PBE gives B3 BeS a volume per atom of 14.6 Å^3/atom.
PET-OMAD-S (machine-learned potential) gives cubic BaF$_2$ (uniaxial strain ε = +1.5% along [110]) a volume per atom of 19.5 Å^3/atom. Measurements on unstrained BaF2 (Fm-3m) find a volume of 19.86 Å³/atom (diffraction).
EAM (force field) gives W (Im-3m) (-1% biaxial strain in the (111) plane) a volume per atom of 15.3 Å^3/atom. Measurements on unstrained W (Im-3m) find a volume of 15.85 Å³/atom (diffraction).
LDA predicts that Sn3Si5 (P-4m2) has a volume per atom of 24.5 Å^3/atom.
PBEsol gives matlockite-type BaFI (P4/nmm) a volume per atom of 27.7 Å^3/atom. Experiment gives it a volume of 28.74 Å³/atom (diffraction).
PBEsol predicts that Heusler MgNi$_2$In (Fm$\bar{3}$m) has a volume per atom of 14.2 Å^3/atom.
PET-OMAD-S (machine-learned potential) predicts that ferroelectric LiNbO$_3$ (P = 16 GPa) has a volume per atom of 9.4 Å^3/atom. Experiment gives LiNbO3 (R3c) at ambient pressure a volume of 10.63 Å³/atom (293 K, diffraction).
rigid-ion Morse (force field) predicts that Ruddlesden-Popper Ba2ZrO4 (I4/mmm) has a volume per atom of 17.0 Å^3/atom. In the lab, it shows a volume of 17.16 Å³/atom (diffraction).
r2SCAN gives CaGaSiH (P3m1) (+3% biaxial strain in the (0001) plane) a volume per atom of 17.8 Å^3/atom. As measured, unstrained CaGaSiH (P3m1) has a volume of 17.26 Å³/atom (diffraction).
PBE gives L12 Pt$_3$In (Pm$\bar{3}$m) a volume per atom of 16.6 Å^3/atom. Measurements on Pt3In (Pm-3m) find a volume of 15.86 Å³/atom (diffraction).
PET-OMAD-S (machine-learned potential) gives ordered Cd$_{0.5}$Hg$_{0.5}$S$_{0.5}$Se$_{0.5}$ (P3m1) a volume per atom of 26.7 Å^3/atom.
r2SCAN predicts that cubic Rb$_2$SnBr$_6$ has a volume per atom of 34.5 Å^3/atom.
PBEsol predicts that MnP-type PdSi (Pnma) has a volume per atom of 14.5 Å^3/atom. As measured, PdSi (Pnma) has a volume of 14.65 Å³/atom (diffraction).
PBEsol predicts that GaBP$_2$ (R3m) has a volume per atom of 15.6 Å^3/atom.
optB88-vdW predicts that V$_2$C (vanadium carbide) (P$\bar{3}$m1) has a volume per atom of 10.9 Å^3/atom. Experiment gives V2C (Pbcn) a volume of 10.99 Å³/atom (diffraction).
PBEsol predicts that Ti$_2$Ag intermetallic (I4/mmm) ((001) biaxial strain, ε = +3%) has a volume per atom of 16.8 Å^3/atom.
PBE gives delafossite AgInO$_2$ (R$\bar{3}$m) ((0001) biaxial strain, ε = +3%) a volume per atom of 16.0 Å^3/atom. Experiment gives unstrained AgInO2 (R-3m) a volume of 14.63 Å³/atom (diffraction).
r2SCAN gives B2 MgY (uniaxial strain ε = +1.6% along [110]) a volume per atom of 28.0 Å^3/atom. Measurements on unstrained MgY (Pm-3m) find a volume of 27.20 Å³/atom (diffraction).
PBEsol predicts that CsCl-type PdCa (Pm-3m) has a volume per atom of 20.9 Å^3/atom.
r2SCAN gives WTaCuAl5 (P4/mmm) a volume per atom of 14.9 Å^3/atom.
Stillinger-Weber (force field) predicts that zinc-blende ZnS has a volume per atom of 19.7 Å^3/atom. Measurements on it find a volume of 19.84 Å³/atom (diffraction).
CHGNet 0.3.0 (machine-learned potential) gives cubic InP (F$\bar{4}$3m) (uniaxial strain ε = -3% along [001]) a volume per atom of 26.3 Å^3/atom. Measurements on unstrained InP (F-43m) find a volume of 25.03 Å³/atom (diffraction).
GFN1-xTB (tight binding) predicts that Rh (Fm$\bar{3}$m) (P = 20 GPa) has a volume per atom of 13.1 Å^3/atom. Measurements on Rh (Fm-3m) at ambient pressure find a volume of 13.75 Å³/atom (diffraction).
PBEsol predicts that fcc Sr has a volume per atom of 51.8 Å^3/atom. Measurements on it find a volume of 56.32 Å³/atom (diffraction).